Crystal & Symmetry & Case & Theory & Remark & Result & expt. \\
\hline
monoclinic MgCdZnO3 & Cm, monoclinic & at a (11-20) biaxial strain of +1% & PBE0@PBE & - & calculated widest gap near the Fermi level 3.342 eV; calculated gap between filled and empty levels 3.342 eV & - \\
monoclinic LiZnPTe2Se2 & C2, monoclinic & - & PBEsol & - & volume 27.0 Å³/atom & - \\
triclinic InAlP2 & P1, triclinic & Pb(Al) (site 4 of 4), 1 of 8 replaced & PBE+D3(BJ) & doubtful: it includes the strain energy of another functional's geometry & substitution energy 2.49 eV & - \\
FeCoPdNi & Pm & - & r2SCAN & - & magnetic moment 1.45 μB/atom & Fe0.25Co0.25Ni0.25Pd0.25 (alloy, Fm-3m): saturation moment per atom = 1.478 μB (magnetization isotherm at 50 K) \\
K2TlBi3S6 & C2/m & - & PBE0 & doubtful: it includes the strain energy of another functional's geometry & energy of mixing from TlBiS2 and KBiS2 in the R-3m structure -2.500 meV/atom & - \\
tetragonal Ni2MnGa & I4/mmm, tetragonal & - & PBEsol & - & lattice constant a 3.729 Å; lattice constant c 6.670 Å; density 8.666 g/cm³; mean distance to the nearest neighbour 2.502 Å; shortest distance between two atoms 2.502 Å & a = 3.852, c = 6.58 Å (non-modulated tetragonal martensite); Ni2MnGa (L21, Fm-3m): density = 8.09 g/cm³ (powder, X-ray density from cell 5.835 A, X-ray diffraction) \\
tetragonal MoSiC2 & P-4m2, tetragonal & Vac(Si)^0, 32-atom simulation cell & LDA & - & density of states within about 0.4 eV of the Fermi level 0.545 states/eV per atom & - \\
corundum-type Ti2O3 & - & - & r2SCAN & doubtful & density of states within about 0.2 eV of the Fermi level 0.367 states/eV per atom & - \\
rhombohedral ZnSiN2 & R3m, rhombohedral & (11-20) surface plane, 4.6 Å thin film & PBE & - & surface energy 1.27 J/m2 & - \\
monoclinic TiWNi4 & C2/m, monoclinic & (100) surface plane, 11.6 Å thin film & PBEsol & - & calculated band gap 0.00 eV & - \\
rock-salt HfN & Fm-3m, cubic & (001) surface plane, 11.3 Å thin film & PBE & - & density of states within about 0.2 eV of the Fermi level 0.322 states/eV per atom & - \\
tetragonal Hf2SiAs3 & P-4m2, tetragonal & Pb(As) (8-fold site), 1 of 12 replaced & revTPSS & - & density of states within about 0.4 eV of the Fermi level 0.304 states/eV per atom & - \\
rhombohedral CrBr3 & - & two-dimensional (2D) nanosheet, 2L & SCAN & - & magnetic moment 0.75 μB/atom & - \\
monoclinic CuP2 & P21/c, monoclinic & - & PBEsol & - & lattice constant a 5.740 Å; lattice constant b 4.763 Å; lattice constant c 7.426 Å & a = 5.8, b = 4.806, c = 7.526 Å (X-ray diffraction, on the paper's own axes) \\
orthorhombic tridymite (SiO2) & C2221 & (110) surface, 4.4 Å film & LDA & - & electron affinity 2.28 eV & SiO2 (amorphous): electron affinity = 0.9 eV (298 K) \\
orthorhombic MnVO4 & Cmcm, orthorhombic & - & LDA & - & volume 10.4 Å³/atom & - \\
TiMo2WFe8 & P3m1 & - & r2SCAN & doubtful: it includes the strain energy of another functional's geometry & formation energy 0.37 eV/atom & - \\
monoclinic In3Ga3P2As4 & Pm, monoclinic & S(P) (next to 1 Ga and 3 In), 1 of 4 replaced & vdW-DF-C09 & - & calculated gap between filled and empty levels 0.000 eV & - \\
sulvanite Cu3NbS4 & P-43m, cubic & Vac(Cu)^0, 32-atom simulation cell, with respect to the elemental phases & MACE-MPA-0 (machine-learned potential) & - & formation energy 0.59 eV & - \\
tetragonal MnFeNi2 & I-4m2, tetragonal & - & MEAM (force field) & not the ground state & shear modulus (Hill average) 60.95 GPa; Young's modulus (Hill average) 163.1 GPa; elastic constant C11 220.3 GPa; elastic constant C12 152.3 GPa; elastic constant C13 134.0 GPa; elastic constant C33 225.3 GPa & - \\
2H-TaS2 & - & two-dimensional (2D) nanosheet, 3L & r2SCAN+D3(BJ)-ATM & - & work function 6.09 eV & TaS2 (P63/mmc): work function = 5.6 eV \\
rhombohedral LiGaTe2 & R3m, rhombohedral & (11-20) surface plane, 6.5 Å thin film & PBEsol & - & electron affinity 4.38 eV & - \\
monoclinic HfO2 & - & (010) surface plane, 7.8 Å thin film & PBE0@PBE & - & calculated smallest direct gap 4.132 eV & bulk HfO2 (monoclinic, P21/c): smallest direct gap = 5.61 eV (powder, 300 K, diffuse reflectance) \\
SnGe & P-6m2 & (0001) surface, 7.2 Å film, hydrogen-capped & LDA & - & surface energy relative to the bulk and H2 molecules 0.285 J/m² & - \\
BN & P-6m2 & sheet, 2 layers & rev-vdW-DF2 & - & hole mass (harmonic mean over directions) 1.316 m_e & - \\
trigonal MgZnO2 & P3m1, trigonal & Zn(Mg)^0, 36-atom simulation cell & PBEsol & - & mean outward shift of the defect site's first shell of neighbours 0.008 Å; largest shift of a host atom 0.024 Å & - \\
trigonal AlBN2 & P3m1, trigonal & (11-20) surface plane, 4.3 Å thin film & PET-OMat-S (machine-learned potential) & - & surface energy 1.38 J/m2 & - \\
trigonal GaAlBAs3 & P3m1, trigonal & (11-20) surface plane, 7.7 Å thin film & r2SCAN & - & electron affinity 4.26 eV & - \\
orthorhombic Hg3In & Pmmn, orthorhombic & (100) surface plane, 11.4 Å thin film & PBE & - & work function 4.07 eV & - \\
rhombohedral GeSb2Te4 & R3m, rhombohedral & two-dimensional (2D) nanosheet, thickness 1 layer & r2SCAN+rVV10 & - & mean distance to the nearest neighbour 2.962 Å; height between the outermost atoms 11.08 Å; lattice constant a 4.220 Å & - \\
Si & - & (110) surface plane, d_slab = 9.7 Å, hydrogen termination & PBEsol & - & ionization potential 4.68 eV & - \\
hexagonal CoAg & P-6m2, hexagonal & (11-20) surface plane, 6.6 Å thin film & EAM (force field) & - & surface energy 1.29 J/m2 & - \\